Computed values

When zirconium silicon telluride (#164) is calculated with r2SCAN+rVV10, the net magnetization is 0.00 μ_B/atom. We ran r2SCAN+rVV10 on Sr<sub>2</sub>TeI<sub>2</sub> (#164) and found that its net magnetization is 0.00 μ_B/atom. We ran r2SCAN on BaHgZnSb<sub>2</sub> (barium mercury zinc antimonide) (#62) and found that its net magnetization is 0.00 μ_B/atom. We ran r2SCAN on sodium nitrate (#176) and found that its net magnetization is 0.00 μ_B/atom. We ran r2SCAN on SrRhSnF (strontium rhodium tin fluoride) (#129) and found that its net magnetization is 0.00 μ_B/atom. We ran PBE on TlOCN (#46) and found that its net magnetization is 0.00 μ_B/atom. When Li<sub>2</sub>Ni<sub>5</sub>H<sub>7</sub> (lithium nickel hydride) (#12) is calculated with r2SCAN, the net magnetization is 0.00 μ_B/atom. When MnCoGe (manganese cobalt germanide) (#46) is calculated with r2SCAN, the net magnetization is 1.45 μ_B/atom. As measured, MnCoGe (orthorhombic TiNiSi-type, Pnma) has a saturation moment per atom of 1.287 μB (literature measurement). When LiNi<sub>2</sub>Ga intermetallic (#225) is calculated with PBE, the net magnetization is 0.00 μ_B/atom. When MgZn<sub>2</sub>S<sub>3</sub> (magnesium zinc sulfide) (#36) is calculated with r2SCAN, the net magnetization is 0.00 μ_B/atom. When potassium dithioferrate (#119) is calculated with PBE, the net magnetization is 0.00 μ_B/atom. We ran PBEsol on ZrVF<sub>6</sub> (zirconium vanadium fluoride) (#225) and found that its net magnetization is 0.00 μ_B/atom. We ran r2SCAN on LiUO<sub>3</sub> (lithium uranium oxide) (#161) and found that its net magnetization is 0.00 μ_B/atom. We ran r2SCAN+U on Cr<sub>2</sub>TaO<sub>6</sub> (chromium tantalum oxide) (#136) and found that its net magnetization is 0.56 μ_B/atom. When CsPbO(CO<sub>3</sub>) (#1) is calculated with r2SCAN, the net magnetization is 0.00 μ_B/atom. When Os<sub>2</sub>VAl intermetallic (#221) is calculated with r2SCAN, the net magnetization is 0.00 μ_B/atom. When lanthanum metaphosphate (#20) is calculated with r2SCAN, the net magnetization is 0.00 μ_B/atom. We ran r2SCAN on BaMnP<sub>2</sub> (barium manganese phosphide) (#11) and found that its net magnetization is 0.00 μ_B/atom. When K<sub>2</sub>Fe<sub>2</sub>Cr<sub>3</sub>O<sub>9</sub> (potassium iron chromium oxide) (#3) is calculated with r2SCAN+U, the net magnetization is 0.00 μ_B/atom. We ran r2SCAN on K<sub>3</sub>Te<sub>7</sub> (potassium telluride) (#65) and found that its net magnetization is 0.00 μ_B/atom. When SnGe<sub>5</sub>As<sub>4</sub> (#12) is calculated with r2SCAN, the net magnetization is 0.00 μ_B/atom. When NiGeSe (#198) is calculated with r2SCAN, the net magnetization is 0.00 μ_B/atom. We ran LDA on Mg<sub>3</sub>Zr<sub>2</sub>N<sub>3</sub> (magnesium zirconium nitride) (#139) and found that its net magnetization is 0.00 μ_B/atom. When V<sub>5</sub>Co<sub>4</sub>Ge<sub>4</sub> (vanadium cobalt germanide) (#215) is calculated with r2SCAN, the net magnetization is 0.08 μ_B/atom.